{"compound": "In2S3", "space_group": "R-3c", "system": "neutral Cu interstitial, 30-atom cell, In-rich", "method": "PET-MAD-S 1.6 (machine-learned potential)", "energy of formation [eV]": 0.71}
{"compound": "Hf3Si2", "space_group": "P4/mbm", "system": "(100) surface, 10.5 Å film", "method": "r2SCAN meta-GGA", "mean nearest-neighbor separation [Å]": 2.603, "slab thickness d between the centres of the outermost atoms [Å]": 9.132, "minimum interatomic distance [Å]": 2.404}
{"compound": "GeSi3C3Sn", "space_group": "#156", "system": "neutral missing germanium atom (v_Ge), 32-site supercell, all Δμ = 0 relative to the elemental phases", "method": "MACE-MPA-0 (machine-learned potential)", "energy of formation [eV]": -0.79}
{"compound": "t-tellurium", "system": "(0001)-oriented surface, d_slab = 17.9 Å", "method": "HSE06 hybrid DFT", "work function φ [eV]": 5.16, "measured": "Te (P3121): work function 4.95 eV"}
{"compound": "AgAuIn2O4", "space_group": "#187", "system": "(11-20)-oriented surface, d_slab = 4.9 Å", "method": "PBE+D3", "VBM depth below vacuum [eV]": 4.61}
{"compound": "Ga3AlP2As2", "space_group": "#8", "system": "(010)-oriented surface, d_slab = 9.9 Å", "method": "DFT (PBE)", "E_vac − E_CBM [eV]": 4.28}
{"compound": "WMoS2Se2", "space_group": "#6", "system": "freestanding sheet, number of layers: 3", "method": "r²SCAN+D3(BJ)", "VBM depth below vacuum [eV]": 5.27}
{"compound": "rutile-type zirconium dioxide", "space_group": "#136", "system": "(100)-oriented surface, d_slab = 7.4 Å", "method": "MACE-MPA-0+D3(BJ) (machine-learned potential)", "surface energy per unit area [J m-2]": 1.34, "measured": "ZrO2 (monoclinic, P21/c): mean surface energy 2.9 J/m² (surface enthalpy, hydrated surface, averaged over facets, calorimetry on nanoparticles)"}
{"compound": "metacinnabar (mercury sulfide)", "method": "DFT (PBE)", "formation energy from the elements [eV/atom]": -0.17, "measured": "formation enthalpy -0.278 eV/atom (metacinnabar, 298.15 K)"}
{"compound": "hcp copper", "system": "(10-10)-oriented surface, d_slab = 8.7 Å", "method": "DFT-LDA", "mean density of states in a window of roughly ±0.2 eV centred on EF [states/eV per atom]": 0.363}
{"compound": "rock-salt RbCl", "space_group": "Fm-3m", "system": "neutral Cl vacancy, 32-atom cell, Rb-rich", "method": "DFT (PBEsol)", "remark": "doubtful", "energy of formation [eV]": 0.41}
{"compound": "Fe2Co2PtNi", "space_group": "#38", "system": "(010)-oriented surface, d_slab = 7.3 Å", "method": "r2SCAN meta-GGA", "remark": "doubtful: it includes the strain energy of another functional's geometry", "surface energy per unit area [J m-2]": 2.37}
{"compound": "TiHf2NbO8", "space_group": "#12", "system": "neutral missing hafnium atom (v_Hf), 36-site supercell, all Δμ = 0 relative to the elemental phases", "method": "SevenNet-l3i5 (machine-learned potential)", "energy of formation [eV]": 7.22}
{"compound": "TaNbAsP", "space_group": "Imm2", "method": "r2SCAN meta-GGA", "formation energy from the elements [eV/atom]": -0.88}
{"compound": "HfTiO4 (hafnium titanate)", "space_group": "#47", "method": "r2SCAN meta-GGA", "average volume per atom [A^3/atom]": 11.5}
{"compound": "orthorhombic cesium lead bromide", "space_group": "#62", "method": "AM05", "formation energy from the elements [eV/atom]": -1.49}
{"compound": "wurtzite GaSb", "space_group": "P63mc", "method": "WC", "remark": "doubtful: it includes the strain energy of another functional's geometry", "formation energy from the elements [eV/atom]": -0.12, "measured": "GaSb (F-43m): formation enthalpy -41.8 kJ/mol (298 K)"}
{"compound": "Ag", "space_group": "Fm-3m", "system": "(001) surface, 6.1 Å film", "method": "rev-vdW-DF2", "mean density of states in a window of roughly ±0.2 eV centred on EF [states/eV per atom]": 0.278}
{"compound": "SnSi5", "space_group": "#38", "method": "GFN1-xTB (tight binding)", "average volume per atom [A^3/atom]": 23.3}
{"compound": "CoNiSi4", "space_group": "#123", "system": "neutral missing cobalt atom (v_Co), 24-atom simulation cell", "method": "vdW-DF", "mean density of states in a window of roughly ±0.4 eV centred on EF [states/eV per atom]": 0.235}
{"compound": "MnFeTe2", "space_group": "#115", "method": "DFT-LDA", "average volume per atom [A^3/atom]": 20.8}
{"compound": "PtNiSi2", "space_group": "Pmc21", "system": "neutral Si vacancy (next to 4 Ni, 2 Pt and 2 Si), 32-atom cell", "method": "DFT (PBEsol)", "mean density of states in a window of roughly ±0.4 eV centred on EF [states/eV per atom]": 0.257}
{"compound": "alpha-quartz SiO2", "space_group": "P3221", "system": "(0001) surface, 7.3 Å film", "method": "DFT (PBEsol)", "VBM depth below vacuum [eV]": 8.47, "measured": "SiO2 (amorphous): ionisation energy 9.4 eV"}
{"compound": "B2 rubidium bromide", "method": "DFT-LDA", "calculated direct band gap [eV]": 4.262, "measured": "RbBr (rock salt, Fm-3m): band gap 7.2 eV (mostly low-temperature values)"}